DFT results

We ran MACE-MPA-0 (machine-learned potential) on η-Ti3N2 in R-3m (at 20 GPa) and found that its volume per atom is 10.4 Å3/atom.

When ZrCoZn in Cmcm, orthorhombic (ε_[001] = +1.6%, uniaxial) is calculated with MACE-MPA-0 (machine-learned potential), the volume per atom is 15.5 Å3/atom.

We ran PET-MAD-S 1.6+D3(BJ) (machine-learned potential) on Bi4TeSe5 in Cm, monoclinic and found that its volume per atom is 29.8 Å3/atom.

When MgCuZnCdSe4 in I-4, tetragonal (external pressure of 6 GPa) is calculated with GAM, the volume per atom is 23.8 Å3/atom.

We ran DFT-LDA on BaNiO3 in P63mc, hexagonal (remark: doubtful) and found that its volume per atom is 12.6 Å3/atom. Experimentally, it has a volume of 13.20 Å³/atom (diffraction).

We ran DFT (PBEsol) on Ta2Ni4Al3Ge3 in I4/mmm and found that its volume per atom is 13.3 Å3/atom.

When Cd6PtAg in Amm2, orthorhombic is calculated with PET-OMat-S (machine-learned potential), the volume per atom is 21.4 Å3/atom.

We ran DFT (PBEsol) on HfRh2Al in Fm-3m, cubic and found that its volume per atom is 15.1 Å3/atom.